| formula | symmetry | system | theory | remark | highest optical phonon frequency at Γ [cm-1] | observed |
|---|---|---|---|---|---|---|
| tetragonal Rb₂TeO₄ | I4̄2m | - | r²SCAN+D3(BJ)-ATM | without LO-TO splitting | 797 | - |
| MgNbPd6 | P4/mmm | - | PET-OMAD-S (machine-learned potential) | without LO-TO splitting | 256 | - |
| BaPtGa3 | I4mm | - | PET-OMAD-S (machine-learned potential) | without LO-TO splitting | 186 | - |
| W3Mo | Pm-3n | - | DFT (r2SCAN) | without LO-TO splitting | 249 | - |
| trigonal NaTlS | P3m1 | - | DFT (r2SCAN) | without LO-TO splitting | 212 | - |
| rhombohedral Ag₃InSnBi | R3 | - | DFT (PBEsol) | without LO-TO splitting | 201 | - |
| tetragonal LaBiO₂Cl₂ | P4mm | - | PET-OMAD-S (machine-learned potential) | without LO-TO splitting | 460 | - |
| cubic MgTiCuZn | F4̄3m | - | SevenNet-l3i5 (machine-learned potential) | without LO-TO splitting | 265 | - |
| tetragonal Hg₄CdTe₅ | I4̄m2 | - | DFT (PBEsol) | without LO-TO splitting | 146 | Hg0.8Cd0.2Te (alloy, F-43m): highest zone-centre phonon 152 cm⁻¹ (film, 300 K, far-infrared reflectivity) |
| rhombohedral LaCo₂Ga | R3̄m | - | hybrid DFT (HSE06) | without LO-TO splitting | 245 | - |
| 3R-TaSe₂ | - | at 6 GPa | rVV10 | without LO-TO splitting | 251 | - |
| tetragonal Ga₄N₂PAs | I4̄2m | - | PET-OMat-S (machine-learned potential) | without LO-TO splitting | 482 | - |
| trigonal AlB₂P₃ | P3m1 | +0.75% [0001] uniaxial strain | DFT (PBEsol) | without LO-TO splitting | 739 | - |
| ε-Ag3Sn | Pmmn | +1.5% uniaxial strain along [010], other dimensions held | DFT (r2SCAN) | without LO-TO splitting | 148 | - |
| trigonal In₂SnSTe₂ | P3m1 | - | DFT (PBEsol) | without LO-TO splitting | 161 | - |
| monoclinic CaSc₂O₄ | P2₁/m | - | rigid-ion Morse (force field) | without LO-TO splitting | 795 | - |
| Ga7P2Bi2Sb3 | R3m | - | DFT (PBEsol) | without LO-TO splitting | 343 | - |
| monoclinic Mg₂Hf₂AsP₃ | Pm | at 1.5 GPa | DFT (PBEsol) | without LO-TO splitting | 334 | - |
| monoclinic InAl₃P₂Sb₂ | Cm | - | PET-OMat-S (machine-learned potential) | without LO-TO splitting | 413 | - |
| cubic Au₃TaTe₄ | P4̄3m | - | DFT (PBEsol) | without LO-TO splitting | 190 | - |
| tetragonal Sn₃GeO₈ | P4̄m2 | -1% isotropic strain within the (110) plane | DFT (r2SCAN) | without LO-TO splitting | 797 | - |
| cubic MnAu₂Ga | Fm3̄m | -1.2% [110] uniaxial strain | DFT (PBEsol) | without LO-TO splitting | 177 | - |
| wurtzite-derived Mg₂PN₃ | - | -1% [001] uniaxial strain | DFT (r2SCAN) | without LO-TO splitting | 1003 | - |
| trigonal InGeAsS | P3m1 | - | r²SCAN+D3(BJ) | without LO-TO splitting | 299 | - |